Simulation summary

Compound; Symmetry; Case; Functional; Remark; Result; observed
Sc3VRu4; P4/mmm; La substituting for Sc (14-fold site), 1 in 12; optB88-vdW; doubtful: it includes the strain energy of another functional's geometry; substitution energy 2.40 eV; -
NbAlF5; C2/m; -; DFT (r2SCAN); -; "lattice constant b 6.818 Å; density 3.929 g/cm³; mean distance to the nearest neighbour 1.825 Å; mean distance from Nb to its 6 nearest neighbours 2.254 Å"; -
NiSr₂F₆; P-3m1; -; hybrid DFT (HSE06); -; volume 12.8 Å³/atom; -
NaHF₂; R-3m; -; DFT (r2SCAN); -; lattice constant c 13.74 Å; a = 3.468, c = 13.76 Å (298 K, X-ray powder diffraction with a tungsten internal standard)
YCuSb2; P4/nmm; (100) surface, 6.4 Å film; DFT (r2SCAN); -; "mean distance to the nearest neighbour 2.786 Å; distance between the film's outermost nuclei 4.956 Å; shortest distance between two atoms 2.503 Å"; -
cubic SnBaO₃; Pm-3m; niobium-for-barium substitution, 1 out of 8; DFT (PBEsol); doubtful; "net spin moment of the cell 1.296 μB; largest spin moment on one atom 0.586 μB"; -
MoHfSi₄; P4/mmm; -; hybrid DFT (HSE06); -; density of states within about 0.4 eV of the Fermi level 0.216 states/eV per atom; -
KHCl₂; C2/m; -; DD-r2SCANH; -; calculated band gap 9.18 eV; -
CoPtNi2Al4; P4mm; (110) surface, 10.2 Å film; DFT (LDA); -; work function 4.91 eV; -
HgAg₂Pd₄; Immm; -; SevenNet-l3i5 (machine-learned potential); -; volume 16.9 Å³/atom; -
AlMo₂V₃; P4/mmm; -; r2SCAN-L; -; density of states within about 0.4 eV of the Fermi level 0.870 states/eV per atom; -
CdPb₃SeTe₃; Amm2; -; r2SCAN+rVV10; -; formation energy -0.50 eV/atom; -
davemaoite (CaSiO₃); Pm-3m; tungsten-for-calcium substitution, 1 out of 8; DFT (PBEsol); -; substitution energy 11.72 eV; -
VW₂MoSe₅Te₃; Pm; -; DFT (LDA); -; density of states within about 0.4 eV of the Fermi level 0.412 states/eV per atom; -
Mn4FeRu3Ni4Ga4; P-43m; -; DFT (PBEsol); -; "density of states within about 0.4 eV of the Fermi level 0.698 states/eV per atom; spin polarisation near the Fermi level 48.54 %; largest spin moment on one atom 3.004 μB; magnetocrystalline anisotropy (positive for an easy axis) 0.000 meV/atom; magnetocrystalline anisotropy per volume (positive for an easy axis) 0.000 MJ/m³; orbital moment of the most magnetic element 0.027 μB"; -
TaRu3IrCo3; P-4m2; neutral Ir vacancy, 32-atom cell; hybrid DFT (HSE06); -; density of states within about 0.4 eV of the Fermi level 0.707 states/eV per atom; -
Sr2MgPt4Ga3; P-4m2; neutral Pt-on-Ga antisite (8-fold site), 40-atom cell; hybrid DFT (HSE06); -; density of states within about 0.4 eV of the Fermi level 0.354 states/eV per atom; -
HfCrRuAl; F-43m; (110) surface, 19.8 Å film; mBEEF; -; work function 4.48 eV; -
Au₂NiLa; Cmcm; (001)-oriented surface, 11.2 Å slab; DFT (r2SCAN); -; surface energy 1.22 J/m2; -
ZnNiPd₂; Fm-3m; gold-for-palladium substitution, 1 out of 16; WC; doubtful: it includes the strain energy of another functional's geometry; substitution energy 0.34 eV; -
TiCrCl6; -; sheet; hybrid DFT (HSE06); -; electron affinity 4.56 eV; -
La2Rh2Au; P4/mbm; (100) surface, 3.7 Å film; DFT (PBEsol); -; surface energy 1.15 J/m2; -
MnCa₂Se₃; Cmcm; -; DFT (r2SCAN); -; "lattice constant a 4.081 Å; lattice constant b 13.39 Å; lattice constant c 11.35 Å"; -
Ti2IrGe2; P4/mnc; (101) surface, 9.6 Å film; DFT (LDA); -; density of states within about 0.2 eV of the Fermi level 0.647 states/eV per atom; -